According to PET-OMat-S (machine-learned potential), Ge1 Ni1 Sb1 (No. 166) (remark: without LO-TO splitting) has a highest Γ-point phonon frequency of 233 1/cm.

According to GGA-PBEsol, the zirconium hafnium niobium nitride ZrHfNbN₃ (No. 156) has an incompressibility of 292 GPa.

According to HSE, the francium yttrium selenide FrYSe₂ (No. 166) (+1.6% axial strain in the [11-20] direction) (remark: without LO-TO splitting) has a highest Γ-point phonon frequency of 200 1/cm.

Experimentally, Li2AgSn (Fm-3m) has a volume of 17.68 Å³/atom (diffraction). At the rev-vdW-DF2 level, Li₂AgSn intermetallic (No. 225) shows an average volume per atom of 17.6 Å³/atom.

At the r²SCANh level, Tl2Na2TiTe4 (C222) (on the lattice of Cs2Na2TiTe4) shows a calculated energy band gap of 2.06 eV.

At the PBEsol+DMFT level, ZrTiNi intermetallic (No. 129) shows a calculated energy band gap of 0.00 eV.

According to HSE, Mg2YNi2 (I4/mmm) has an E_f of -0.21 eV/atom.

According to r²SCAN, Li2TlSbBr6 (R-3) has a lowest zone-center optical phonon frequency (negative if imaginary) of 30.87 1/cm.

At the SevenNet-l3i5 (machine-learned potential) level, LuPdSn (P-62m) shows an average volume per atom of 21.1 Å³/atom.

At the HSE level, the ruthenium cobalt lead oxide RuCoPbO₆ (No. 149) (at 4 gigapascals) shows an average volume per atom of 10.7 Å³/atom.

At the PET-OMat-S (machine-learned potential) level, V3Mo2 (R-3m) (at 3 GPa) shows a lowest zone-center optical phonon frequency (negative if imaginary) of 199.6 1/cm.

According to MS-B86bl, CuO (P42/mmc) has an electronic DOS in a window of about ±0.2 eV centered on the Fermi energy of 0.531 states/eV per atom and a mean magnitude of the group velocity on the Fermi surface of 3.114 10⁵ m/s.

At the SevenNet-0 (machine-learned potential) level, Al4 N2 P1 Sb1 (No. 6) shows a Voigt–Reuss–Hill shear modulus of 32.15 GPa, a Young's modulus (Voigt–Reuss–Hill average) of 86.17 GPa, a Hill-averaged Poisson ratio of 0.340, a longitudinal wave velocity of the polycrystalline aggregate of 6.040 km s⁻¹, a transverse wave speed cT in a polycrystalline solid of 2.974 km s⁻¹ and a Debye characteristic temperature from elastic data of 390.7 K.

At the PET-OMAD-S (machine-learned potential) level, Ag1 Al2 As1 Se2 (No. 119) shows a Voigt–Reuss–Hill shear modulus of 24.06 GPa, a Young's modulus (Voigt–Reuss–Hill average) of 63.97 GPa, a c11 of 103.3 GPa, a c12 of 32.10 GPa, a c13 of 51.65 GPa and a c33 of 85.48 GPa.

At the PET-OMat-S (machine-learned potential) level, 2H-Si₀.₅Ge₀.₅ (sheared by +3.6% between the [11-20] and [0001] axes) shows a lowest zone-center optical phonon frequency (negative if imaginary) of 72.72 1/cm.

According to r²SCAN, TiAg₃ intermetallic (No. 194) (under biaxial strain of +2% in the (0001) plane, other dimensions fixed) has a magnetic moment per atom of 0.42 μB/atom.

Experimentally, Ga2AlN3 (alloy, P63mc) has a band gap of 4.09 eV (film, photoluminescence peak). At the B1WC level, Ga2AlN3 (P3m1) (at 20 GPa) shows a calculated energy band gap of 4.16 eV.

At the HISS level, Cd3 S3 Te1 Zn1 (No. 6) shows a calculated energy band gap of 2.12 eV.

According to SevenNet-l3i5+D3(BJ) (machine-learned potential), Na2TlPO4 (I-42m) has a lowest zone-center optical phonon frequency (negative if imaginary) of 56.07 1/cm.

At the HLE17 level, C3 N6 Y2 (No. 12) (remark: doubtful) shows a hole effective mass mh* harmonically averaged over directions of 1.859 m_0.

At the WC level, La4S2TeSeH4 (C2/m) shows a calculated minimum direct band gap of 1.942 eV.

According to r²SCAN50, Cd8 S6 Se1 Te1 (No. 160) (uniaxial strain ∥ [0001]: +2%, transverse dimensions constant) has a calculated minimum direct band gap of 2.705 eV, an elastic strain energy of 3.282 meV per atom and a σ (uniaxial, tension positive) of 1.975 GPa.

At the SCAN+rVV10 level, Ga3 In2 P3 Se3 (No. 25) shows a CBM effective mass of 0.13 m_0.

According to r²SCAN, MgZrRuAg intermetallic (No. 99) has an electronic DOS in a window of about ±0.2 eV centered on the Fermi energy of 0.493 states/eV per atom, a mean magnitude of the group velocity on the Fermi surface of 4.496 10⁵ m/s, a ħω_p (directional average) of 4.247 eV, an ab-plane unscreened plasma frequency of 3.905 eV, a Drude plasma frequency for light polarized along c of 4.859 eV and an orientationally averaged ρλ figure of merit of 15.69 10⁻¹⁶ Ω m².